Calculated properties

Formula, Space group, Case, Functional, Remark, Result
K2HgTe, P4/mmm, (101) surface, r2SCAN, -, surface energy σ 0.22 J/m²
AuIn₁₅La₁₆O₄₈, P1̄, -, r²SCANh, -, net spin moment 0.00 μB/atom
ScTaC, Imma, (110) surface, r2SCAN, -, surface energy σ 1.88 J/m²
CaMgNO₃P, Pnma, -, "PBEsol ΔSCF, scaled to measurement", -, est. first 4f-to-5d transition energy of Ce(III) in absorption 3.51 eV
Co₁₂CsFe₁₄Ga₄, P4/mmm, -, r2SCAN, the magnetic order is undecided, maximum local moment m_max 3.09 μ_B; magnetisation μ0M 1.73 T; absolute spin polarisation at the Fermi level 41 %; ferromagnetic stabilization energy relative to the lowest competing magnetic order 0.0 meV per magnetic atom
AlFeGa₂Mn₂, Cmmm, -, r2SCAN, -, net spin moment 0.00 μB/atom
La₂N₂O₂Si, Pnma, -, r2SCAN, -, ΔHf -2.50 eV atom⁻¹
GaInLi₂Mg₁₂S₁₆, P4/mmm, -, HSE06, -, theoretical band gap with SOC 2.61 eV
In2AlN3, Imm2, -, r²SCAN+rVV10, -, ρ 6.10 g/cm³; energy relative to the most stable decomposition products 49 meV/atom; cohesive energy (E_coh) 4.51 eV atom⁻¹
MgZnHfS4, P4122, (001) surface, r²SCAN+rVV10, -, surface energy σ 0.74 J/m²
AgBe4VO7, P63mc, -, r2SCAN, -, net spin moment 0.00 μB/atom
SbTe₄Y₄, I4/m, -, PBEsol, -, ρ 5.92 g/cm³; energy relative to the most stable decomposition products 71 meV/atom; density of states at the Fermi level 0.27 per eV per atom